At the GFN1-xTB (tight binding) level, orthorhombic zirconium tungsten molybdenum sulfide (Zr2WMoS8) (Pmm2, no. 25) shows a density of states within about 0.4 eV of the Fermi level of 0.516 states/eV per atom.

At the r2SCAN level, a substitutional Zn impurity at the Al site (ZnAl) (next to 3 As and 1 P) in monoclinic In3Al3PAs5 (Pm, no. 6) (1 out of 6) shows a substitution energy of 1.2 eV.

According to SCAN+rVV10, a substitutional Sn impurity at the C site (SnC) (site 6 of 6) in monoclinic GeSiC3 (Cm, no. 8) (1 out of 18) (remark: doubtful: it includes the strain energy of another functional's geometry) has a substitution energy of 0.7 eV.

According to vdW-DF-cx, a neutral Ca vacancy (VCa) in tetragonal CaRh2GeP (I4mm, no. 107) (25-atom supercell, elemental reference states) (remark: doubtful: it includes the strain energy of another functional's geometry) has a defect formation energy of 3.3 eV.

At the HSE06 level, the (001) surface of Ba3Pd2Zn4 (C2/m) (8.8 Å film) (remark: doubtful: it includes the strain energy of another functional's geometry) shows a surface energy of 0.4 J/m².

According to rVV10, a substitutional Cu impurity at the Nb site (CuNb) in 1T-NbS2 (P-3m1, no. 164) (1 out of 9) has a density of states within about 0.4 eV of the Fermi level of 0.442 states/eV per atom.

According to r2SCAN+SOC, the (11-20) surface plane of rhombohedral Mg2LaZn2Sn2 intermetallic (R-3m, no. 166) (9.4-Å-thick slab) (remark: doubtful: it includes the strain energy of another functional's geometry) has a surface energy of 0.7 J/m².

According to HSE06, a neutral Al vacancy (VAl) in monoclinic yttrium indium aluminum nitride (YInAlN3) (P21, no. 4) (36-atom supercell) has a calculated widest gap near the Fermi level of 1.411 eV, a calculated gap between filled and empty levels of 1.411 eV, a net spin moment of the cell of 3 μB and a largest spin moment on one atom of 0.731 μB.

According to HSE06, rhombohedral indium aluminum phosphide (In5AlP6) (R3, no. 146) has a density of 4.412 g/cm³, a mean distance to the nearest neighbour of 2.473 Å, a lattice constant a of 7.119 Å, a lattice constant c of 20.24 Å and a mean distance from P to its 4 nearest neighbours of 2.523 Å.

According to vdW-DF, cubic tin fluoride (SnF3) (Fm-3m, no. 225) (remark: doubtful) has a hole mass (harmonic mean over directions) of 1.250 m_e.

According to r2SCAN, Cu substituting for Mg (site 1 of 3) in Mg3Ga2SnO8 (Cm) (1 in 6) has a substitution energy of 5.1 eV.

According to PBEsol, a nanosheet of Mo2Te3Se (remark: doubtful) has an electron affinity of 3.6 eV.

At the HSE06 level, rhombohedral scandium zinc oxide (Sc2ZnO4) (R3m, no. 160) shows a calculated widest gap near the Fermi level of 5.249 eV and a calculated gap between filled and empty levels of 5.249 eV.

At the HSE06 level, the (100) surface plane of orthorhombic cesium rubidium palladium selenide (CsRbPdSe2) (Imm2, no. 44) (11.5-Å-thick slab) shows an ionization potential of 2.7 eV.

According to HLE16, GaAl2N3 (I-4m2) has a calculated widest gap near the Fermi level of 3.921 eV and a calculated gap between filled and empty levels of 3.921 eV. Measurements on GaAl2N3 (alloy, P63mc) find a band gap of 4.87 eV (film, optical transmittance and reflectance).

At the r2SCAN level, the (100) surface plane of tetragonal Fe2Co2Ni intermetallic (I4mm, no. 107) (6.1-Å-thick slab) shows a net moment of 2.1 μB per atom.